First-principles data

The (11-20) face of ordered Cd0.5Zn0.5Se (P3m1, no. 156) (d_slab = 6.2 Å) was studied in PBE, where its ionization potential equals 5.82 eV. The (11-20) face of rhombohedral aluminium carbide (R-3m, no. 166) (d_slab = 8.3 Å) was studied in PBEsol, where its ionization potential equals 4.83 eV. A sheet of SnGeSe2 (P21/m) (2 layers) was studied in HSE06@PBE, where its ionization potential equals 4.95 eV. An isolated sheet of BiSbTe3 (R3m, no. 160) (1L) was studied in HSE06 (remark: doubtful), where its ionization potential equals 5.49 eV. The (110) face of F6GeKNa (F-43m, no. 216) (d_slab = 8.8 Å) was studied in PBE, where its ionization potential equals 8.35 eV. Within rev-vdW-DF2, an isolated sheet of GeSb2Se2Te2 (R3m, no. 160) (layer count 2) (remark: doubtful) is found to have an ionization potential of 5.76 eV. Within PBE, an isolated sheet of Pb4SSe2Te (remark: doubtful) is found to have an ionization potential of 4.53 eV. In experiments on BaSe (cubic, Fm-3m), the ionisation energy is 4.7 eV (298 K, photoelectric threshold). The (110) surface of rock-salt BaSe (Fm-3m) (14.1 Å film) was studied in PBE+D3, where its ionization potential equals 3.90 eV. The (100) face of Ge3Mg2O8 (C2/m, no. 12) (d_slab = 14.6 Å) was studied in PBE+D3(BJ), where its ionization potential equals 5.45 eV. The (11-20) surface of Cs2NaBr3 (P-3m1) (9.5 Å film) was studied in PBEsol, where its ionization potential equals 5.53 eV. Experimentally, AlSb (F-43m) has an ionisation energy of 5.2 eV. Within HSE06@PBE, the (10-10) surface of wurtzite AlSb (P63mc) (11.4 Å film) is found to have an ionization potential of 5.15 eV. The (11-20) face of AlGaInSb3 (P3m1, no. 156) (d_slab = 4.4 Å) was studied in LDA, where its ionization potential equals 5.00 eV. The (11-20) surface of In5P2As3 (R3m) (6.4 Å film) was studied in LDA, where its ionization potential equals 5.18 eV. The (11-20) face of AlAs3BIn (P3m1, no. 156) (d_slab = 5.9 Å) was studied in WC, where its ionization potential equals 4.51 eV. An isolated sheet of 2H-SSeW (P6_3mc, no. 186) (layer count 3) was studied in HSE06 (remark: doubtful), where its ionization potential equals 3.95 eV. The (100) surface of ZrTiO4 (Pmn21) (3.9 Å film) was studied in HSE06, where its ionization potential equals 8.66 eV. The (11-20) face of Al3AsBiSb (P3m1, no. 156) (d_slab = 8.6 Å) was studied in PBEsol, where its ionization potential equals 4.79 eV. An isolated sheet of PtS2Se2Sn (P2/m, no. 10) (layer count 2) was studied in r²SCAN+rVV10, where its ionization potential equals 6.17 eV. Within PBE, the (110) surface of chalcopyrite CuAlS2 (I-42d) (7.5 Å film) is found to have an ionization potential of 5.53 eV. The (11-20) face of Al3AsNP (P3m1, no. 156) (d_slab = 7.3 Å) was studied in r2SCAN, where its ionization potential equals 5.51 eV. Within LAK, an isolated sheet of BiSb3Se3Te3 (Cm, no. 8) (layer count 2) (remark: doubtful) is found to have an ionization potential of 4.52 eV. Within LDA, the (11-20) face of ordered Cd0.25Zn0.75O (P3m1, no. 156) (d_slab = 6.7 Å) is found to have an ionization potential of 6.35 eV. Within PBE+D3(BJ), an isolated sheet of ordered Mg0.5Zn0.5I2 (P2/m, no. 10) (1L) is found to have an ionization potential of 6.19 eV. Within PBE0@PBE, the (100) surface of HfO2 (P42/nmc) (10.8 Å film) is found to have an ionization potential of 7.49 eV. A neutral S-on-Mo antisite in a sheet of MoS2 (under +1.5% of biaxial strain in its plane, 36-atom cell) was studied in LDA, where its ionization potential equals 5.80 eV. In the lab, CsPbBr3 (orthorhombic perovskite, Pnma) shows an ionisation energy of 5.61 eV (film, UPS). Within HSE06@PBE, the (010) face of orthorhombic cesium lead tribromide (d_slab = 4.5 Å) is found to have an ionization potential of 6.96 eV. A sheet of Cd4I3Br3Cl2 was studied in r²SCAN+D3(BJ) (remark: doubtful), where its ionization potential equals 6.77 eV. Within PBE, a (11-20)-cut slab of ordered Ga0.5Al0.5As (around 8 Å thick, {110} surface in the parent cubic setting, substitutional Sb on the outermost As sites) is found to have an ionization potential of 4.40 eV. Within HSE06@PBE, an isolated sheet of ordered Sb2S1.5Te1.5 (Cm, no. 8) (layer count 2) (remark: doubtful) is found to have an ionization potential of 5.01 eV. The (11-20) surface of Cd2Zn3S4Se (R3m) (4.0 Å film) was studied in PBEsol, where its ionization potential equals 5.99 eV. Within HSE06, the (010) face of sinoite (disilicon dinitride oxide) (d_slab = 5.5 Å) is found to have an ionization potential of 7.27 eV. Within HSEsol, the (11-20) face of CdHgSSe (P3m1, no. 156) (d_slab = 4.3 Å) is found to have an ionization potential of 6.44 eV.